Calculated properties

double perovskite Sm2CoMnO6 by PBE+U -> unit cell dimension a 5.382 angstrom, unit cell dimension b 5.646 angstrom, lattice parameter c 9.365 angstrom, angle between the a and c axes of the conventional cell 124.9 deg [experiment: a = 5.361, b = 5.564 Å (polycrystal, 295 K, powder XRD, on the paper's own axes)]
rock-salt GeSe, 3 GPa by DFT-PBEsol -> unit cell dimension a 5.480 angstrom, D_calc 6.118 g/cm^3, avg. NN distance r_NN 2.740 angstrom, shortest Se–neighbor distance in the first coordination shell 2.740 angstrom, maximum first-shell bond length around selenium 2.740 angstrom, dilatation ΔV/V -3.945 % [experiment: GeSe (Pnma) at ambient pressure: density = 5.6 g/cm³; GeSe (high-temperature cubic B1, Fm-3m) at ambient pressure: a = 5.73 Å]
Li8SrCaB4O12 (space group P2/m) by DFT-PBE -> unit cell dimension a 8.386 angstrom, unit cell dimension b 3.551 angstrom, lattice parameter c 9.253 angstrom, D_calc 2.522 g/cm^3, avg. NN distance r_NN 1.653 angstrom, angle between the a and c axes of the conventional cell 91.28 deg
ScCu2GaO4 (space group P-3m1) by DFT-PBE -> unit cell dimension a 3.134 angstrom, lattice parameter c 11.50 angstrom, D_calc 5.192 g/cm^3, avg. NN distance r_NN 1.907 angstrom, shortest Ga–neighbor distance in the first coordination shell 2.057 angstrom, maximum first-shell bond length around gallium 2.057 angstrom
Mo3Fe2CoC (space group Fd-3m, no. 227) by DFT-PBE -> unit cell dimension a 11.03 angstrom
ordered AgAl0.5Ga0.5Te2 (space group I-4, no. 82) by DFT-PBE -> unit cell dimension a 6.408 angstrom, lattice parameter c 12.29 angstrom, D_calc 5.417 g/cm^3, avg. NN distance r_NN 2.700 angstrom
Co3NiGeSi3 (space group R3, no. 146) by DFT-PBEsol -> unit cell dimension a 6.273 angstrom, lattice parameter c 7.758 angstrom, D_calc 7.394 g/cm^3, avg. NN distance r_NN 2.316 angstrom, shortest Co–neighbor distance in the first coordination shell 2.300 angstrom, maximum first-shell bond length around cobalt 2.775 angstrom
ordered FeS0.25Te0.75 (space group Pmm2, no. 25) by DFT-PBEsol -> unit cell dimension a 3.581 angstrom, unit cell dimension b 7.230 angstrom, lattice parameter c 6.202 angstrom, D_calc 6.600 g/cm^3, avg. NN distance r_NN 2.344 angstrom, shortest Te–neighbor distance in the first coordination shell 2.482 angstrom
Tb3Ni13B2 (space group P6/mmm, no. 191) by DFT-PBE -> unit cell dimension a 4.942 angstrom, lattice parameter c 10.89 angstrom [experiment: a = 4.954 Å (298 K)]
Mg2CdSnO4 (space group Pmm2, no. 25) by rev-vdW-DF2 -> unit cell dimension a 5.662 angstrom, unit cell dimension b 5.693 angstrom, lattice parameter c 4.134 angstrom, D_calc 4.282 g/cm^3, avg. NN distance r_NN 2.053 angstrom
Na3Y3Se5S (space group Cm, no. 8), 2 GPa by DFT-r2SCAN -> unit cell dimension a 7.032 angstrom, unit cell dimension b 12.18 angstrom, lattice parameter c 7.133 angstrom, D_calc 4.389 g/cm^3, avg. NN distance r_NN 2.831 angstrom, shortest Na–neighbor distance in the first coordination shell 2.926 angstrom
ordered Mg0.5Zn0.5S0.5Se0.25Te0.25 (space group P1, no. 1), biaxial ε_∥ = -1%, (001) plane by DFT-PBE -> unit cell dimension a 6.632 angstrom, unit cell dimension b 7.071 angstrom, lattice parameter c 8.373 angstrom, D_calc 3.807 g/cm^3, avg. NN distance r_NN 2.445 angstrom, shortest Zn–neighbor distance in the first coordination shell 2.352 angstrom